Simulation summary

NbPt (P6_3/mmc, no. 194), at the lattice parameters of NbCu
functional: PW91
density of electronic states g(E) within roughly 0.2 eV on either side of the Fermi level: 1.022 states/eV per atom
mean Fermi speed: 3.468 10⁵ m/s

tetragonal PbTiO3 (P4mm), +0.8% biaxial strain in the (001) plane
functional: optB88-vdW
atomic volume: 12.9 Å³/atom
experiment: unstrained PbTiO3 (P4mm): volume = 12.66 Å³/atom (90 K, diffraction)

InYNAs (P3m1)
functional: r2SCAN meta-GGA
formation energy: -0.92 eV/atom

GaN, at the lattice parameters of AlN
functional: DFT-LDA
calculated minimum vertical band gap: 2.506 eV
experiment: unstrained GaN (wurtzite, P63mc): band gap = 3.4 eV (at Γ)

bcc Rb
functional: DFT (PBEsol)
atomic volume: 86.2 Å³/atom
experiment: volume = 88.14 Å³/atom (77 K, diffraction)

MgCu2-type BaRh2
functional: DFT (PBE)
density of electronic states g(E) within roughly 0.2 eV on either side of the Fermi level: 1.322 states/eV per atom

ZnSiN2 (R-3m, no. 166)
functional: PET-OMat-S (machine-learned potential)
remark: without LO-TO splitting
highest optical phonon frequency at Γ: 709 1/cm

ZrWN (P4/nmm, no. 129)
functional: PET-MAD-S 1.6 (machine-learned potential)
bulk modulus B: 178 GPa

CdHgS2 (P3m1, no. 156)
functional: DFT (PBEsol)
G_Hill: 16.45 GPa
polycrystalline Young's modulus (Hill): 45.25 GPa
elastic stiffness c11: 84.74 GPa
elastic stiffness c12: 52.94 GPa
elastic stiffness c13: 44.38 GPa

antifluorite Mg2Sn (Fm-3m), at 1 GPa
functional: DFT (PBEsol)
lowest zone-center optical phonon frequency (negative if imaginary): 198.1 1/cm

KLi (Pm-3m)
functional: WC
remark: doubtful: it includes the strain energy of another functional's geometry
mixing enthalpy (reference states: K and Li, both in space group Im-3m): 162.9 meV/atom

MgZnSSe (P3m1)
functional: DFT (PBEsol)
remark: without LO-TO splitting
highest optical phonon frequency at Γ: 345 1/cm